Simulation summary

crystal & space group & case & theory & remark & result & experimental value \\
\hline
monoclinic Zn$_2$MnO$_3$ & Cm, No. 8 & (100) surface plane & r²SCAN+U & - & surface energy 1.06 J/m² & - \\
rhombohedral Mg$_2$AlNbO$_6$ & R3, No. 146 & - & G₀W₀@r²SCAN & - & calculated excess of the least direct gap over the band gap by G0W0, before the exciton 0.01 eV & - \\
triclinic Ge$_3$MoO$_9$ & P1, No. 1 & - & DFT-r2SCAN & - & calculated least direct gap 3.26 eV & - \\
monoclinic Tl$_4$SnS$_3$ & P2$_1$/c, No. 14 & - & r²SCAN+rVV10 & - & shear modulus 8.7 GPa; Young's modulus 23.1 GPa & - \\
Cs3BI6 & P3 & - & DFT-r2SCAN & - & energy of formation -1.06 eV per atom & - \\
Fe3Ni & P4/mmm & - & r²SCAN with spin-orbit coupling in second variation & - & orbital moment of the most magnetic atom in r2SCAN 0.046 μB & - \\
AlZr3N5 & C2/m & - & DFT-r2SCAN & - & volume 12.8 Å³ per atom & - \\
rhombohedral SrBiMnFeO$_6$ & R3, No. 146 & - & r²SCAN+U & - & largest atomic moment 3.93 μB; magnetisation 0.80 T; lead of parallel spins over the best other order 7 meV per magnetic atom & - \\
SrY3HfN5 & P21/m & - & r²SCAN+rVV10 & - & energy of formation -1.88 eV per atom & - \\
orthorhombic Ta$_2$MnB$_4$ & Immm, No. 71 & - & DFT-r2SCAN & - & density 10.92 g/cm³; energy above competing phases 132 meV/atom; cohesive energy 6.85 eV/atom; states at Fermi level 0.23 per eV per atom & - \\
A15 Nb$_3$Ga & Pm$\bar{3}$n, No. 223 & (211) surface plane & DFT-r2SCAN & - & work function 3.89 eV & - \\
monoclinic BiRu$_2$O$_5$ & P2$_1$/c, No. 14 & - & r²SCAN+rVV10 & - & energy of formation -1.18 eV per atom & - \\
tetragonal Na2RuF6 & P4_2/mnm, no. 136 & - & DFT-r2SCAN & the magnetic order is undecided & net moment 0.00 μB per atom & - \\
monoclinic V$_2$Mn$_3$C$_3$ & C2/m, No. 12 & (10$\bar{2}$) surface plane & DFT-r2SCAN & - & work function 4.09 eV & - \\
trigonal C$_3$HBN & P$\bar{3}$m1, No. 164 & - & DFT-HSE06 & - & calculated band gap 3.19 eV & - \\
La3BiS3 & Cc & no spin & r²SCAN+rVV10 & - & density 6.46 g/cm³; cohesive energy 5.60 eV/atom & - \\
FeNb15O11 & P4/mmm & double counting: following, bands: pbesol, kelvin: 600 & PBEsol+DMFT at 600 K & - & magnetic ions' share of the states at the poorer edge of the gap by DMFT, taken as 0 if there is no gap or a wide band sets it 0.00 % & - \\
orthorhombic Mn$_3$Ag & Cmcm, No. 63 & - & DFT-r2SCAN & - & calculated band gap 0.00 eV & - \\
orthorhombic vanadium monoxide (VO) & Pmmn, No. 59 & element: V & PBEsol+U+V (U and V by linear response) & - & largest moment of an atom by PBEsol+U+V 2.24 μB & - \\
monoclinic ScNbSe$_4$ & P2, No. 3 & - & r²SCAN+rVV10 & - & calculated least direct gap 0.53 eV & - \\
triclinic HoCoFeCl$_7$ & P$\bar{1}$, No. 2 & - & r²SCAN+U+rVV10 & - & density 3.85 g/cm³; energy above competing phases 14 meV/atom & - \\
MnZnSb2 & P21/c & - & r²SCAN+rVV10 & - & volume 23.9 Å³ per atom & - \\
tetragonal Y$_2$Co$_2$Se$_5$ & P$\bar{4}$m2, No. 115 & - & r²SCAN+rVV10 & - & density 5.46 g/cm³; energy above competing phases 45 meV/atom; cohesive energy 4.88 eV/atom & - \\
Ba2ReO4 & I4/mmm & - & DFT-HSE06 & - & calculated least direct gap 2.67 eV; density 8.04 g/cm³; energy above competing phases -24 meV/atom & - \\
trigonal CoGaGe$_2$ & P$\bar{3}$m1, No. 164 & - & r²SCAN, harmonic & - & lowest optical phonon at Γ (negative if imaginary) by r2SCAN 62 cm⁻¹; highest phonon at Γ without the LO shift by r2SCAN 280 cm⁻¹; lowest phonon among the waves that double the cell (negative if imaginary) by r2SCAN 38 cm⁻¹; most imaginary phonon (negative, or 0 if there is none) by r2SCAN 0 cm⁻¹; top of the phonon spectrum by r2SCAN 297 cm⁻¹; mean phonon frequency by r2SCAN 178 cm⁻¹ & - \\
hexagonal ReB2 & P63/mmc & - & DFT-r2SCAN & - & volume 9.1 Å³ per atom & volume 9.08 Å³/atom (diffraction) \\
triclinic Y$_2$CoVN$_4$ & P$\bar{1}$, No. 2 & no spin & DFT-r2SCAN & - & energy of formation -1.24 eV per atom & - \\
orthorhombic ZrMoN$_2$ & Pnma, No. 62 & (012) surface plane & DFT-r2SCAN & - & work function 3.84 eV & - \\
monoclinic LaGa$_3$O$_6$ & C2/c, No. 15 & - & r²SCAN+rVV10 & - & density 6.05 g/cm³; cohesive energy 5.61 eV/atom & - \\
monoclinic CdZn$_4$O$_5$ & P2$_1$, No. 4 & - & DFT-r2SCAN & - & calculated band gap 0.88 eV & - \\
hexagonal Pt$_2$Sn & P6$_3$/mmc, No. 194 & - & the learned potential PET-MAD, at its own relaxed structure and not DFT's & - & volume in a learned potential, at its own relaxed structure 17.03 Å³ per atom; formation energy in a learned potential, at its own relaxed structures -0.384 eV per atom; energy above rivals in a learned potential, at its own relaxed structures 77 meV per atom & - \\
Mg3VO4 & Cmmm & - & DFT-r2SCAN & - & volume 9.4 Å³ per atom & - \\